Cd2SeSO8 in Amm2 by DFT (PBE) → a 7.356 angstrom, lattice parameter b 5.560 angstrom, unit-cell parameter c 8.530 angstrom, calculated density 4.415 g/cm^3, mean nearest-neighbor separation 1.696 angstrom, shortest bond length from Se to its first coordination sphere 1.657 angstrom
indium aluminum nitride In2AlN3 in Cmc2_1, no. 36, biaxial ε∥ = -0.8%, (100) plane by DFT (PBE) → a 10.36 angstrom, lattice parameter b 5.880 angstrom, unit-cell parameter c 5.460 angstrom, calculated density 5.962 g/cm^3, mean nearest-neighbor separation 1.994 angstrom, shortest bond length from In to its first coordination sphere 2.176 angstrom
gallium aluminum oxide GaAlO3 in R-3, no. 148, biaxial ε∥ = -1.5%, (0001) plane by DFT (PBE) → a 4.858 angstrom, unit-cell parameter c 13.53 angstrom, calculated density 5.214 g/cm^3, mean nearest-neighbor separation 1.882 angstrom, shortest bond length from O to its first coordination sphere 1.873 angstrom, maximum first-shell bond length around oxygen 2.119 angstrom
GaAl2B3N6 in Amm2, no. 38, pressurized to 2 GPa by PBE+D3(BJ) → a 5.963 angstrom, lattice parameter b 2.890 angstrom, unit-cell parameter c 15.00 angstrom, calculated density 3.085 g/cm^3, mean nearest-neighbor separation 1.663 angstrom, shortest bond length from B to its first coordination sphere 1.664 angstrom
ZrTiSiGe in Pmmm by DFT (PBE) → a 3.832 angstrom, lattice parameter b 3.855 angstrom, unit-cell parameter c 4.658 angstrom, calculated density 5.788 g/cm^3, mean nearest-neighbor separation 2.718 angstrom
Pb4SnSe5 in I4/mmm by DFT (PBEsol) → a 4.288 angstrom, unit-cell parameter c 30.33 angstrom, calculated density 7.993 g/cm^3, mean nearest-neighbor separation 3.011 angstrom
HfTiSi2 in Cmmm by DFT (PBE) → a 3.778 angstrom, lattice parameter b 4.520 angstrom, unit-cell parameter c 7.593 angstrom, calculated density 7.236 g/cm^3, mean nearest-neighbor separation 2.644 angstrom
lanthanum iridium silicide LaIrSi3 in I4mm, no. 107, biaxial ε∥ = -1.5%, (110) plane by r2SCAN meta-GGA → a 4.283 angstrom, unit-cell parameter c 9.720 angstrom, calculated density 7.741 g/cm^3, mean nearest-neighbor separation 2.522 angstrom, shortest bond length from Si to its first coordination sphere 2.366 angstrom, maximum first-shell bond length around silicon 2.583 angstrom [experiment: unstrained LaIrSi3 (BaNiSn3-type tetragonal, I4mm): a = 4.278, c = 9.831 Å (300 K, powder neutron diffraction)]
tin silicide SnSi7 in P2_1/m, no. 11, +0.8% axial strain in the [001] direction by DFT-LDA → a 6.805 angstrom, lattice parameter b 3.857 angstrom, unit-cell parameter c 13.17 angstrom, calculated density 3.078 g/cm^3, mean nearest-neighbor separation 2.371 angstrom, shortest bond length from Sn to its first coordination sphere 2.491 angstrom
gallium aluminum arsenide Ga3AlAs4 in P3m1, no. 156 by DFT (PBE) → a 4.051 angstrom, unit-cell parameter c 13.33 angstrom, calculated density 4.696 g/cm^3, mean nearest-neighbor separation 2.484 angstrom
palladium platinum telluride PdPt2Te3 in Cmc2_1, no. 36 by DFT (PBE) → a 4.258 angstrom, lattice parameter b 22.24 angstrom, unit-cell parameter c 5.679 angstrom, calculated density 10.86 g/cm^3, mean nearest-neighbor separation 2.803 angstrom, shortest bond length from Pd to its first coordination sphere 2.806 angstrom
gallium aluminum antimonide GaAlSb2 in Cm, no. 8, biaxial ε∥ = +0.8%, (001) plane by DFT-LDA → a 16.12 angstrom, lattice parameter b 4.335 angstrom, unit-cell parameter c 10.20 angstrom, calculated density 4.947 g/cm^3, mean nearest-neighbor separation 2.636 angstrom, shortest bond length from Sb to its first coordination sphere 2.624 angstrom
calcium iron manganese oxide CaFe2Mn2O8 in C2/m, no. 12 by PBE+U → a 12.68 angstrom, lattice parameter b 3.002 angstrom, unit-cell parameter c 9.358 angstrom, ∠(a, c) of the conventional cell 128.5 °
CuSb4AlTe8 in C2/m, no. 12 by rev-vdW-DF2 → a 26.86 angstrom, lattice parameter b 4.239 angstrom, unit-cell parameter c 7.311 angstrom, calculated density 6.405 g/cm^3, mean nearest-neighbor separation 2.906 angstrom, ∠(a, c) of the conventional cell 95.35 °
Sn2Ge3Si3 in P3m1, no. 156 by r2SCAN meta-GGA → a 4.108 angstrom, unit-cell parameter c 13.46 angstrom, calculated density 4.555 g/cm^3, mean nearest-neighbor separation 2.444 angstrom
HfZr2TiO8 in Pm, -1% uniaxial strain along [001] by DFT (PBEsol) → a 6.385 angstrom, lattice parameter b 3.954 angstrom, unit-cell parameter c 9.368 angstrom, calculated density 3.769 g/cm^3, mean nearest-neighbor separation 1.933 angstrom, shortest bond length from O to its first coordination sphere 1.800 angstrom